According to GGA-PBE, the (001) tetragonal Fe<sub>2</sub>Co<sub>3</sub> surface in I4/mmm, #139 (21.2 Å film) has a computed band gap of 0.00 eV.
According to PET-OMat-S (machine-learned potential), the point defect V<sub>Hf</sub><sup>0</sup> (site 3 of 3) in hexagonal Hf<sub>5</sub>ZrN<sub>6</sub> in P-6m2, #187 (48-atom cell, from the pure elements) has a formation enthalpy of 3.81 eV.
According to GGA-PBEsol, the (100) tetragonal BaCoNiAs<sub>2</sub> surface in I-4m2, #119 (5.9 Å film) has an average nearest-neighbour interatomic distance of 2.447 Å, a z<sub>max</sub> − z<sub>min</sub> of the slab's atomic positions of 4.597 Å and a shortest interatomic distance of 2.205 Å.
At the PBE+U level, the (010) α-V<sub>2</sub>O<sub>5</sub> surface in Pmmn, #59 (5.8 Å film) shows an IP of 6.59 eV.
At the PET-OMat-S (machine-learned potential) level, ScNi6C2Te2 in Pm shows an E<sub>form</sub> of -0.03 eV atom⁻¹.
At the PBE+D3(BJ) level, the point defect P<sub>Te</sub> in tetragonal Cd<sub>2</sub>STe in P-4m2, #115 (1 in 8) (remark: doubtful: it includes the strain energy of another functional's geometry) shows a substitutional energy of 1.28 eV.
According to GGA-PBE, the (010) surface of Ba6SiGeI4 in Fdd2 (3.6 Å film) has an average nearest-neighbour interatomic distance of 3.266 Å, a z<sub>max</sub> − z<sub>min</sub> of the slab's atomic positions of 1.053 Å and a shortest interatomic distance of 3.043 Å.
According to PBE0, the point defect Sb<sub>i</sub><sup>0</sup> in orthorhombic Al<sub>5</sub>P<sub>2</sub>As<sub>2</sub>Sb in Imm2, #44 (30-atom cell) (remark: doubtful: a missing or small moment may come from starting with too little spin, or none) has a computed widest gap in the density of states around E<sub>F</sub> of 0.306 eV, a computed HOMO-LUMO gap of 0.000 eV, a total spin moment per cell of 0.000 Bohr magnetons and a largest on-site spin moment of 0.000 Bohr magnetons.
According to r²SCAN, rhombohedral RuCo in R-3m, #166 (remark: not the ground state) has a density of states N(E) averaged over approximately E<sub>F</sub> ± 0.2 eV of 1.304 states/eV per atom, an average v<sub>F</sub> of 4.030 10⁵ m/s, a spin polarization near the Fermi level of -11.77 % and a largest on-site spin moment of 1.831 Bohr magnetons.
According to DFT-LDA, the (11-20) trigonal NiZnGaBi surface in P3m1, #156 (6.1 Å film) has an average nearest-neighbour interatomic distance of 2.418 Å, a z<sub>max</sub> − z<sub>min</sub> of the slab's atomic positions of 4.778 Å and a shortest interatomic distance of 2.313 Å.
According to PBEsol+D3(BJ), the (11-20) CuPt-type InGaP<sub>2</sub> surface (8.0 Å film) has a conduction band minimum below the vacuum level of 4.08 eV.
At the PBE+D3(BJ) level, a sheet of Sb2STe2 in R3m (3 layers) (remark: doubtful) shows an IP of 3.97 eV.
According to rVV10, monoclinic VCr<sub>2</sub>Se<sub>2</sub>Te<sub>4</sub> in C2/m, #12 has a mean layer spacing of 6.213 Å.
At the rev-vdW-DF2 level, rhombohedral graphite (C) shows an a of 2.466 Å and a unit-cell parameter c of 9.975 Å. As measured, it has a = 2.456, c = 10.044 Å (3-layer polytype, powder, X-ray diffraction).
According to EAM (force field), monoclinic Co<sub>2</sub>Cu in P2/m, #10 has a K<sub>0</sub> of 161 GPa.
At the PET-OMat-S (machine-learned potential) level, the point defect Au<sub>Zn</sub> (site 1 of 2) in trigonal CdZn<sub>2</sub>Te<sub>3</sub> in P3m1, #156 (1 in 8) shows a substitutional energy of 1.07 eV.
According to GGA-PBE, the point defect V<sub>Pd</sub><sup>0</sup> in tetragonal LaPdGa<sub>6</sub> in P4/mmm, #123 (32-atom cell, from the pure elements) has a formation enthalpy of 2.11 eV.
According to GGA-PBEsol, tetragonal LiAg<sub>2</sub>Cd in P4/mmm, #123 has a computed band gap of 0.00 eV.
At the GGA-PBE level, the point defect In<sub>Si</sub> in C11b WSi<sub>2</sub> (1 in 18) shows an a of 3.248 Å, a unit-cell parameter c of 7.964 Å, an average bond length at the dopant site (10 nearest neighbors) of 2.718 Å and a relative change in volume per atom of 2.531 %.
At the PBE+D3(BJ) level, a 2D sheet of 3R-TaSe<sub>2</sub> (4 layers) shows a cleavage energy of 0.60 J/m2.
According to HSE, the point defect N<sub>O</sub> (next to 2 Al and 2 In) in rhombohedral InAlO<sub>3</sub> in R32, #155 (1 in 24) has a computed HOMO-LUMO gap of 2.360 eV, a total spin moment per cell of 1 Bohr magnetons and a largest on-site spin moment of 0.615 Bohr magnetons.
At the r²SCAN level, the point defect Ba<sub>i</sub><sup>0</sup> in tetragonal Ba<sub>2</sub>ZrSnO<sub>6</sub> in P4/mmm, #123 (30-atom cell, from the pure elements) (remark: doubtful) shows a formation enthalpy of 11.10 eV.
At the LDA (VWN) level, cubic FePtNi<sub>6</sub> in Fm-3m, #225 shows a density of states N(E) averaged over approximately E<sub>F</sub> ± 0.4 eV of 1.211 states/eV per atom, a spin polarization near the Fermi level of -52.45 % and a largest on-site spin moment of 2.935 Bohr magnetons.
According to GGA-PBE, tetragonal Hf<sub>2</sub>RuNi in P4/mmm, #123 (remark: without LO-TO splitting) has a highest-frequency Γ mode without LO–TO splitting of 182 1/cm.